Computed values

- In₅N₃P₂ (space group Cm), mercury on the indium site (site 3 of 5), 1 out of 15: DFT (PBEsol) mean density of states in a window of roughly ±0.4 eV centred on EF 0.130 states/eV per atom
- intermetallic PdCu₂In (space group P4/mmm): DFT (r2SCAN) mean density of states in a window of roughly ±0.4 eV centred on EF 0.348 states/eV per atom
- Ba5SbP2 (space group Fmmm), As substituting for P, 1 in 8: DFT (r2SCAN) mean density of states in a window of roughly ±0.4 eV centred on EF 0.520 states/eV per atom
- ordered NbW₀.₅Mo₀.₅ (space group P4/mmm), neutral carbon interstitial, 32-atom supercell: DFT (PBEsol) mean density of states in a window of roughly ±0.4 eV centred on EF 0.603 states/eV per atom
- intermetallic Ca₄AuZn (space group P4/mmm): r2SCAN+D3(BJ) mean density of states in a window of roughly ±0.4 eV centred on EF 0.750 states/eV per atom
- lanthanum nickel nitride (LaNiN) (space group P4₂/mmc), chlorine on the nitrogen site, 1 out of 8: DFT (r2SCAN) mean density of states in a window of roughly ±0.4 eV centred on EF 0.483 states/eV per atom
- Mn2Fe4Pt3Ni3 (space group P4mm), Cu substituting for Ni (site 3 of 3), 16.7% Cu: DFT (LDA) mean density of states in a window of roughly ±0.4 eV centred on EF 1.026 states/eV per atom, spin polarisation near the Fermi level -26.81 %
- CaPtAs (space group P-6m2), neutral Ca vacancy (site 2 of 2), 36-atom cell: DFT (r2SCAN) (remark: doubtful) mean density of states in a window of roughly ±0.4 eV centred on EF 0.455 states/eV per atom
- intermetallic MgHf₂Zr (space group P4mm), zinc on the magnesium site, 1 out of 9: HSE12 mean density of states in a window of roughly ±0.4 eV centred on EF 0.641 states/eV per atom
- ScTaFe4 (space group F-43m): SOGGA mean density of states in a window of roughly ±0.4 eV centred on EF 0.877 states/eV per atom, spin polarisation near the Fermi level -6.28 %, largest atomic spin magnetic moment 1.884 μB; vs experiment: ScTaFe4 (alloy, P63/mmc): ordered moment = 0.38 μB (for Fe, 1.5 K, neutron powder diffraction)
- intermetallic ZrNi₄Cu (space group F4̄3m): DFT (r2SCAN) mean density of states in a window of roughly ±0.4 eV centred on EF 0.656 states/eV per atom
- TaZrHfTe₄Se₂ (space group Cm): rVV10 mean density of states in a window of roughly ±0.4 eV centred on EF 0.437 states/eV per atom, HfZrTaTe₆–HfZrTaSe₆ mixing energy (Cm endmembers as reference) 0.745 meV per atom
- carborundum (SiC) (space group Cm), boron on the carbon site (site 3 of 7), x_B = 7.14%: PBEsol+D3(BJ) mean density of states in a window of roughly ±0.4 eV centred on EF 0.048 states/eV per atom
- Mn5Si3-type Y₅Si₃, rhenium on the silicon site, 1 out of 12: BLYP mean density of states in a window of roughly ±0.4 eV centred on EF 0.676 states/eV per atom
- intermetallic Ca₃Zn₄ (space group Immm): DFT (PBEsol) mean density of states in a window of roughly ±0.4 eV centred on EF 0.684 states/eV per atom
- intermetallic PtAgBi₂ (space group P3̄m1), antimony on the bismuth site, 1 out of 18: hybrid DFT (HSE06) mean density of states in a window of roughly ±0.4 eV centred on EF 0.307 states/eV per atom